DFT results

Q: What does r²SCAN+rVV10 give for MnNBr (space group P-6m2, no. 187) (remark: not the ground state)?
A: The volume is 18.6 Å³ per atom.

Task: estimate the SCAN result for galena (lead sulfide).
Answer: volume 26.4 Å³ per atom
Experiment gives it a volume of 26.06 Å³/atom (250 K, diffraction).

Q: What does PET-OMat-S (machine-learned potential) give for RuCuAg (space group I4mm, no. 107)?
A: The volume is 14.5 Å³ per atom.

Task: estimate the SevenNet-0 (machine-learned potential) result for Co2GeSi (space group P21, no. 4) (under biaxial strain of -1% in the (001) plane).
Answer: volume 11.6 Å³ per atom

Q: What does PBEsol give for TaNb3N4 (space group Imm2, no. 44)?
A: The volume is 10.6 Å³ per atom.

Q: What does AM05+U give for magnetite (Fe3O4) (space group Fd-3m)?
A: The volume is 10.4 Å³ per atom.
As measured, it has a volume of 10.56 Å³/atom (diffraction).

Q: What does MACE-MPA-0 (machine-learned potential) give for scandium oxide (Sc2O3) (space group R-3c, no. 167)?
A: The volume is 12.0 Å³ per atom.
When Sc2O3 (Ia-3) is measured, the volume is 11.89 Å³/atom (296 K, diffraction).

Task: estimate the PBE+D3(BJ) result for WMoS4 (space group P-6m2, no. 187) (under biaxial strain of -1.2% in the (0001) plane).
Answer: volume 17.0 Å³ per atom

Task: estimate the PBEsol result for Al3PAs2 (space group I-4m2).
Answer: volume 22.0 Å³ per atom

Task: estimate the PET-MAD-S 1.6 (machine-learned potential) result for Ni4Si3Ge (space group Pm, no. 6) (uniaxial strain ∥ [100]: +2%).
Answer: volume 12.3 Å³ per atom

Task: estimate the PET-OMat-S (machine-learned potential) result for hexagonal germanium dioxide.
Answer: volume 14.4 Å³ per atom
When it is measured, the volume is 13.53 Å³/atom (diffraction).

Q: What does LDA give for Mg2Al5 (space group C2/m, no. 12)?
A: The volume is 17.4 Å³ per atom.

Task: estimate the r2SCAN result for zinc blende gallium arsenide (under biaxial strain of +3% in the (001) plane).
Answer: volume 23.5 Å³ per atom
In the lab, unstrained GaAs (F-43m) shows a volume of 22.59 Å³/atom (diffraction).

Task: estimate the r2SCAN result for TiNbCSi (space group R3m, no. 160) (under 6 GPa).
Answer: volume 13.2 Å³ per atom

Task: estimate the AM05 result for cubic perovskite BaNbO3 (space group Pm-3m, no. 221) (remark: doubtful: the pseudopotential, basis or grid may have caused an error).
Answer: volume 13.8 Å³ per atom
When BaNbO3 (Pm-3m) is measured, the volume is 13.18 Å³/atom (diffraction).

Q: What does PBE give for orthorhombic La-123?
A: The volume is 14.2 Å³ per atom.

Q: What does PBEsol give for TiTaNb2Co8 (space group R3m, no. 160) (under biaxial strain of +1.5% in the (0001) plane)?
A: The volume is 12.3 Å³ per atom.

Task: estimate the PBE result for Hf3Zr3Ge2O16 (space group C2, no. 5).
Answer: volume 11.1 Å³ per atom

Task: estimate the PBE+D3(BJ) result for In4TeSe2S (space group P3m1, no. 156).
Answer: volume 30.1 Å³ per atom

Q: What does MACE-MPA-0 (machine-learned potential) give for RbKAu2 (space group Fm-3m) (at 2 GPa)?
A: The volume is 30.7 Å³ per atom.

Task: estimate the PBEsol result for Ag2HgBi (space group F-43m).
Answer: volume 21.6 Å³ per atom

Task: estimate the PBE result for Pr3Ni3Bi4 (space group I-43d, no. 220).
Answer: volume 24.3 Å³ per atom

Task: estimate the PBE result for MgGeO3 (space group I4/mcm).
Answer: volume 9.9 Å³ per atom
As measured, MgGeO3 (C2/c) has a volume of 10.88 Å³/atom (293 K, diffraction).

Q: What does r2SCAN give for 4H-germanium carbide (space group P63mc, no. 186) (relaxed from P63mc polymorph 2)?
A: The volume is 11.9 Å³ per atom.

Task: estimate the PBEsol result for Al2AsSb (space group P-4m2, no. 115) (uniaxial strain ∥ [110]: -1%).
Answer: volume 25.8 Å³ per atom

Task: estimate the PET-OMat-S (machine-learned potential) result for Ga2SbAs (space group P3m1, no. 156).
Answer: volume 26.9 Å³ per atom

Task: estimate the PBE+U result for SrFe2F8 (space group I422).
Answer: volume 14.9 Å³ per atom

Task: estimate the r2SCAN result for Ba3ZrTi2O9 (space group Cmm2, no. 35).
Answer: volume 13.7 Å³ per atom

Task: estimate the PET-OMat-S (machine-learned potential) result for Al3V3As8 (space group R3, no. 146).
Answer: volume 25.4 Å³ per atom

Task: estimate the PBE+D4 result for Ga3PAs2 (space group P3m1, no. 156).
Answer: volume 22.0 Å³ per atom

Q: What does rigid-ion Morse (force field) give for akimotoite (magnesium metasilicate) (space group R-3, no. 148)?
A: The volume is 9.3 Å³ per atom.
Experimentally, it has a volume of 8.75 Å³/atom (diffraction).

Task: estimate the PBEsol result for SnCSe4 (space group C2/m, no. 12).
Answer: volume 23.8 Å³ per atom